Calculated properties

With DFT (r2SCAN), we obtain for W2RuPt (No. 139) a V/N of 14.9 Å³ per atom.
With r2SCAN-L, we obtain for Au2SnCuIn2 (No. 115) a V/N of 22.7 Å³ per atom.
Calculations on Au2SbAsS4 (No. 1) with OFR2 yield a V/N of 24.6 Å³ per atom.
Calculations on CdIn2SiO6 (No. 146) with DFT (PBEsol) yield a V/N of 11.4 Å³ per atom.
Calculations on SnGeSe4 (No. 12) (-1.5% biaxial strain in the (100) plane) with rVV10 yield a V/N of 25.2 Å³ per atom.
Experiment gives unstrained CdS (F-43m) a volume of 24.81 Å³/atom (diffraction). Calculations on rock-salt CdS (Fm-3m) (+3% biaxial strain in the (111) plane) with DFT (PBEsol) yield a V/N of 20.4 Å³ per atom.
Calculations on BaIn2Ga2 (I4/mmm) (at 4 GPa) with DFT (r2SCAN) yield a V/N of 24.1 Å³ per atom.
With r2SCAN+SOC, we obtain for W8SiGe3 (No. 89) a V/N of 15.0 Å³ per atom.